First-principles data

Formula & Space group & expt. & Functional & Bulk elastic modulus [GPa] \\
\hline
Gd₂W₄O₁₅ & P2₁/c & - & r2SCAN+rVV10 & 49 \\
TaRu2Pt & P4/mmm & - & r2SCAN meta-GGA & 303 \\
SiP₂O₇ & P6₃/m & - & r2SCAN meta-GGA & 95 \\
Sr8HgBi5 & I-4 & - & DFT-LDA & 33 \\
LaPd₂Pt₃ & P6/mmm & - & DFT-LDA & 200 \\
Ca₃Se₂Cl₂ & R3̄m & - & r2SCAN+rVV10 & 31 \\
Pb₂UTeO₈ & P2₁/c & - & r2SCAN+rVV10 & 85 \\
CaZnAl3 & I4mm & - & r2SCAN meta-GGA & 67 \\
Al₇HfTa₁₆O₄₈ & Fmmm & - & r2SCAN meta-GGA & 255 \\
Ba3P6O6N8 & P-3 & - & r2SCAN+rVV10 & 100 \\
WAl & Fd-3m & - & r2SCAN meta-GGA & 217 \\
LaAl₃ & Pm3̄m & LaAl3 (P63/mmc): bulk modulus 63 GPa (high-pressure equation of state) & r2SCAN meta-GGA & 66 \\
CsCl-type LiAg & Pm3̄m & - & r2SCAN meta-GGA & 46 \\
Sc6Se5 & C2/m & - & r2SCAN meta-GGA & 78 \\
BaMg₃Ga & P2₁/m & - & r2SCAN meta-GGA & 28 \\
GdZnGe & P6₃/mmc & - & r2SCAN meta-GGA & 83 \\
Rb₂Se₂ & P6̄2m & - & r2SCAN+rVV10 & 17 \\
BiSc7Cr8Te8O48 & P-1 & - & r2SCAN+U & 174 \\
Sc5Sb2Te2 & Cmce & - & r2SCAN+rVV10 & 74 \\
Ni₄Cu₃Al & I4/mmm & - & r2SCAN meta-GGA & 191 \\
ScCoGa₄ & Cmcm & - & r2SCAN meta-GGA & 106 \\
Ag₂SnSe₃ & Cc & - & r2SCAN+rVV10 & 35 \\
HfAsS & Immm & - & r2SCAN+rVV10 & 117 \\
chalcopyrite InAlAs₂ & - & - & r2SCAN meta-GGA & 67 \\
Zr₂Sb₂H & P4̄m2 & - & r2SCAN meta-GGA & 76 \\
Fe₅Pt & Cmmm & - & r2SCAN meta-GGA & 196 \\
Hg19As10Br18 & P-1 & - & r2SCAN+rVV10 & 36 \\
Nb2AlB6 & P6/mmm & - & r2SCAN meta-GGA & 265 \\
Nd5Sb3 & P63/mcm & - & r2SCAN meta-GGA & 63 \\
HgGaSbTe & Pmm2 & - & r2SCAN+rVV10 & 46 \\
InGaS₃ & Cmc2₁ & - & r2SCAN+rVV10 & 40 \\
MnNiBi & F4̄3m & - & r2SCAN meta-GGA & 93 \\